Benchmark for C2H6KO10P2V2 (P-1)

### Volume
| source | value | notes |
|---|---|---|
| r2SCAN+U+rVV10 | 11.2 Å³/atom | calculated |
| lab | 11.66 Å³/atom | 293 K, diffraction |